Formula, Symmetry, Case, Functional, Result, experiment
GdIrSi, #62, -, r²SCAN, atomic volume 18.2 Å³/atom, -
Gd4O4Se4Ti, #12, -, GGA-PBE, heat of formation -2.62 eV per atom, -
Cl3KTi, #62, -, r²SCAN+U+rVV10, D_calc 2.60 g/cm^3; formation energy ΔEcp relative to the most competing phases -15 meV atom⁻¹, -
BiCsMg, #129, "temperature: 300, doping: 20", scattering in proportion to the density of states in r²SCAN with spin-orbit coupling, Seebeck coefficient at 300 K and an electron concentration of 10²⁰ cm⁻³ with a scattering rate proportional to the density of states -34 μV/K; thermopower at p = 10²⁰ cm⁻³ and T = 300 K with a scattering rate proportional to the density of states 36 μV/K, -
Ac3AgS7Sn, #4, -, HSE, theoretical band-gap energy 2.01 eV, -
BFeNb, #189, -, GGA-PBE, atomic volume 11.1 Å³/atom, volume = 11.22 Å³/atom (diffraction)
rhombohedral double perovskite lanthanum nickel manganite, -, -, r²SCAN+U, D_calc 6.95 g/cm^3; formation energy ΔEcp relative to the most competing phases -48 meV atom⁻¹, -
Cr2S3V, #193, -, r²SCAN, heat of formation -1.00 eV per atom, -
Br5KLi4, #82, -, r²SCAN, theoretical band-gap energy 5.25 eV, -
Ni2PtZn5, #139, -, r²SCAN, modulus of elasticity in shear 57 GPa; E 153 GPa, -
LaPdSb, #186, -, r²SCAN+rVV10, heat of formation -1.26 eV per atom, -
N2ZnZr, #14, -, GGA-PBE, D_calc 6.06 g/cm^3; formation energy ΔEcp relative to the most competing phases 51 meV atom⁻¹; atomization energy per atom 5.31 eV per atom, -
As2HgSr2, #72, -, r²SCAN, heat of formation -0.98 eV per atom, -
CuGd2KSe4, #63, -, r²SCAN+rVV10, heat of formation -1.74 eV per atom, -
Ni3TeO6 (nickel orthotellurate), #146, -, r²SCANh, atomic volume 10.3 Å³/atom, volume = 10.34 Å³/atom (diffraction)
AuI2Li, #154, -, HSE, theoretical band-gap energy 3.78 eV, -
PbGeF8, C2/m, -, r²SCAN, theoretical Eg^dir 3.30 eV, -
CaIrO6Pb2, #14, -, r²SCAN, max. atomic moment 0.93 Bohr magnetons; saturation magnetization 0.00 T; abs((N_↑ − N_↓)/(N_↑ + N_↓)) at EF 0.0 %; energy of the lowest non-ferromagnetic order relative to the ferromagnetic state -134.4 meV per magnetic atom, -
CuTi6Zn2, #139, -, GGA-PBEsol, D_calc 5.77 g/cm^3; total density of states (TDOS) at EF 0.89 per eV per atom, -
AlRh2Sc, #225, -, the RPA on formation and cohesion (on PBEsol's orbitals), RPA-calculated E_form -1.11 eV per atom; RPA cohesive energy 5.52 eV per atom, -
CoFe2O6Tc, #33, -, r²SCAN linear response, Weiss temperature from linear-response exchange parameters -935 K, -
Mn2O4V, #141, -, r²SCAN+U, net magnetization 0.00 μB/atom, -
La3SbSe3, #129, -, r²SCAN+rVV10, D_calc 6.47 g/cm^3; formation energy ΔEcp relative to the most competing phases 62 meV atom⁻¹; atomization energy per atom 5.43 eV per atom; total density of states (TDOS) at EF 0.40 per eV per atom, -
matlockite-type strontium chlorofluoride, #129, -, r²SCAN0, theoretical Eg^dir 8.45 eV; D_calc 4.01 g/cm^3; formation energy ΔEcp relative to the most competing phases -57 meV atom⁻¹, -
Cs2HfF6, Cmcm, -, r²SCAN, atomic volume 17.7 Å³/atom, Cs2HfF6 (P-3m1): volume = 19.65 Å³/atom (diffraction)
half-Heusler YPdBi, F-43m, -, GGA-PBE, D_calc 8.81 g/cm^3; atomization energy per atom 4.43 eV per atom; total density of states (TDOS) at EF 0.01 per eV per atom, -
Al2PS6Tl, #97, -, r²SCAN, net magnetization 0.00 μB/atom, -
Hg3O12Ti5, #3, -, GGA-PBE, D_calc 1.61 g/cm^3; formation energy ΔEcp relative to the most competing phases 65 meV atom⁻¹; atomization energy per atom 5.51 eV per atom, -
c-sodium tetraselenophosphate, -, -, HSE, theoretical Eg^dir 2.01 eV, -
K2BeICl3, P21, -, DD-r²SCANH with spin-orbit coupling, Eg^dir − Eg (DD-r2SCANH) 0.00 eV, -
MnO4Sn, #30, -, r²SCAN+rVV10, max. atomic moment 2.46 Bohr magnetons; saturation magnetization 0.00 T; energy of the lowest non-ferromagnetic order relative to the ferromagnetic state -11 meV per magnetic atom, -
As3CsMg2Mn2, #99, -, r²SCAN, max. atomic moment 4.08 Bohr magnetons; saturation magnetization 0.00 T; energy of the lowest non-ferromagnetic order relative to the ferromagnetic state -330 meV per magnetic atom, -